According to DFT-r2SCAN, Ta₂CN in P6₃/mmc has a heat of formation of -1.0 eV/atom.
According to RPBE, CoPdPt₂ (111) in P4/mmm (remark: on (111), nearest to Co) has a RPBE activation energy for O₂ dissociation from the gas phase of 0.06 eV.
According to DFT-r2SCAN, LaCu13 in Fm-3c has a magnetization M of 0.0 μB/atom.
According to DFT-r2SCAN, CsNi₄P₃ in P4/mmm has a magnetization M of 0.0 μB/atom.
According to r2SCANh, Ag₃CuIn₂(SO₄)₆ in P1̄ has a heat of formation of -1.3 eV/atom.
According to DFT-r2SCAN, M'-fergusonite holmium tantalate has an E_ST(h⁺) of 0.50 eV and a depth of the in-gap state of the self-trapped hole of 1.87 eV.
At the DFT-r2SCAN level, NaAl₃ (101̄0) in P6₃/mmc shows an electron work function of 3.5 eV.
At the DFT-r2SCAN level, LaI in P-6m2 shows an elastic shear modulus of 27 GPa and a Young's modulus of 67 GPa.
At the DFT-r2SCAN level, Nb9O21(PO4) in C2 shows a volume of 13 Å3/atom. In the lab, Nb9O21(PO4) (I-4) shows a volume of 13.31 Å³/atom (diffraction).
At the the study of doping limits (r2SCAN, against HSE06's band edges) level, NaNbO₂ in P6₃/mmc shows a p-type Fermi level limit above E_v of -1.51 eV and an n-type doping limit below the CBM of 0.80 eV.
According to DFT-r2SCAN, SrCa₂Ru₂O₇ (100) in Cmc2₁ has an adsorption energy of intact H₂O (r²SCAN) of -1.07 eV.
According to r2SCAN+U, Cu₃Be₄Al₅O₁₆ (011̄) in P1̄ (remark: may be polar) has an E_surf of 1.8 J m-2.
At the DFT-r2SCAN level, a neutral vacancy on the oxygen sublattice in Y₄TiGe₃O₁₄ in R3̄m (O-rich chemical potentials) shows a ΔE_f of 5.3 eV.
At the r2SCANh level, Mg₁₂TcAs₅N₁₈ in Cm shows a computed band gap including spin-orbit coupling of 1.76 eV, a calculated density of 3.91 g cm⁻³ and an energy above the convex hull of competing phases of 21 meV/atom.
According to HISS, Mg₃Be₁₂Sc₂N₁₂ in P3̄1m has a band gap calculated with HISS of 3.84 eV.
At the r2SCAN+rVV10 level, Ge34Sb5 in P-1 shows a calculated density of 5.45 g cm⁻³, an energy above the convex hull of competing phases of 70 meV/atom, an E_coh of 3.83 eV/atom and a DOS(E_F) of 0.06 per eV per atom.
At the HSEsol level, Zn2(NH2)F3 in P2221 shows a magnetization M of 0.0 μB/atom.
At the DFT-HSE06 level, Cs₇BaSiAs₇S₁₆ in P1 shows a computed minimum vertical gap between the valence and conduction bands of 2.10 eV.
According to DFT-r2SCAN, HoIrSb in P-62m (remark: 4f moments left out) has a magnetization M of 0.0 μB/atom.
At the DFT-r2SCAN level, V7O8 in I-42m shows an elastic shear modulus of 70 GPa and a Young's modulus of 184 GPa.
At the DFT-r2SCAN level, Zr₆Ni₇Sn₆ in P3m1 shows a calculated density of 7.97 g cm⁻³, an energy above the convex hull of competing phases of 33 meV/atom, an E_coh of 5.22 eV/atom and a DOS(E_F) of 0.18 per eV per atom.
According to the study of a defect (r2SCAN, along one configuration coordinate), substitutional phosphorus on the sulfur site in Li₂HgAl₂S₅ in C2 has a room-temperature spectral width of the acceptor emission of 0.44 eV and a Huang–Rhys parameter S of the defect center of 12.9.
According to RPBE, Y₆N₅F (131) in C2/m has an O adsorption energy (RPBE) of -1.34 eV.
According to DFT-r2SCAN, ZnGa₂TeS₃ (101̄) in P1 (remark: may be polar) has an E_surf of 0.5 J m-2.